First-principles data

crystal, space group, system, method, remark, result, experiment
SnZrS2Se2, "Pm, #6", "2D form, 3-layer slab", PBE+D3(BJ), doubtful, work function φ 6.0 eV, -
rock-salt NaF, Fm-3m, "(110) surface, 11.3 Å film", HSE06@PBE, -, IP 8.0 eV, -
Zr2CO, P4/mmm, -, SevenNet-l3i5 (machine-learned potential), -, volume 12 Å3/atom, -
face-centered tetragonal In, -, -, PBE, -, volume 27 Å3/atom, volume 26.14 Å³/atom (diffraction)
Sn2CuAu (001), "Pnnm, #58", 6.6 Å thick, PBE, -, avg. NN distance rNN 2.713 angstrom; height difference between the highest and lowest nuclei in the film 4.449 angstrom; minimum nearest-neighbour distance 2.672 angstrom, -
ZrO2, P42/nmc, "(100) surface, 9.0 Å film", PBEsol, -, avg. NN distance rNN 2.047 angstrom; height difference between the highest and lowest nuclei in the film 7.287 angstrom; minimum nearest-neighbour distance 2.005 angstrom, -
ScInO3, R3c, "(11-20) surface, 5.4 Å film", r²SCAN, -, IP 6.7 eV, -
Hf2Ti2NbC4N, Imm2, -, LDA, -, computed energy band gap 0.0 eV, -
ordered Zr0.8Ti0.2C, "C2/m, #12", "neutral Zr-site vacancy (V(Zr)) (site 1 of 2), 30 atoms/cell", PBE, -, density of electronic states g(E) within roughly 0.4 eV on either side of the Fermi level 0.301 states/eV per atom, -
Al2Ru4NbTi, "R-3m, #166", -, PBE, -, density of electronic states g(E) within roughly 0.2 eV on either side of the Fermi level 0.544 states/eV per atom, -
CsGeCl3, "R3m, #160", -, PBEsol, -, ⟨ε∞⟩ 4.849; long-wavelength index of refraction (isotropic average) 2.202, -
GaInAsSb (11-20), "P3m1, #156", 8.7 Å thick, LDA, doubtful: it includes the strain energy of another functional's geometry, surface energy 0.4 J/m², -
vacancy-ordered double perovskite Rb2TeCl6, -, -, HSE06@PBE, -, computed Eg (direct) 3.588 eV, -
ordered AlAs0.25P0.75, "P-43m, #215", -, PBE, -, ΔHf -0.6 eV per atom, -
ZrTa4C5, R-3m, -, PBE, -, density of electronic states g(E) within roughly 0.4 eV on either side of the Fermi level 0.290 states/eV per atom, -
ordered ZnTe0.5S0.5, "P-4m2, #115", -, PBEsol, -, highest Γ-point phonon frequency of the simulation cell 272.6 cm^-1; enthalpy of mixing ΔH_mix from the F-43m end members ZnTe and ZnS 63.08 meV/atom, -